- hydrophilite (CaCl$_{2}$): r²SCAN unit-cell edge length a 6.236 Å, b-axis lattice constant 6.495 Å, length of lattice vector c 4.157 Å, mass density 2.189 g/cm^3, mean distance to the closest neighbouring atom 2.745 Å, avg. distance from Cl to its 3 NNs 2.746 Å; vs expt.: a = 6.261, b = 6.429, c = 4.167 Å (298 K, X-ray powder diffraction, on the paper's own axes), density = 2.152 g/cm³ (hydrophilite, given as specific gravity)
- NbSe2, sheet, two layers, parallel, Se over Se: PBE+D3(BJ) unit-cell edge length a 3.424 Å, mean distance to the closest neighbouring atom 2.593 Å, thickness excluding van der Waals radii 10.11 Å, distance between the centres of the two layers 6.737 Å
- anatase (TiO$_{2}$): GGA-PBEsol unit-cell edge length a 3.770 Å, length of lattice vector c 9.552 Å, mass density 3.908 g/cm^3, mean distance to the closest neighbouring atom 1.928 Å, avg. distance from Ti to its 6 NNs 1.946 Å; vs expt.: a = 3.785, c = 9.514 Å (anatase), density = 3.9 g/cm³ (anatase, specific gravity)
- cubic perovskite BaTiO$_{3}$: GGA-PBE unit-cell edge length a 4.027 Å, mass density 5.930 g/cm^3, mean distance to the closest neighbouring atom 2.180 Å, avg. distance from Ba to its 12 NNs 2.848 Å; vs expt.: a = 4.012 Å (cubic perovskite, cubic phase, stable above 393 K), density = 6.02 g/cm³ (cubic)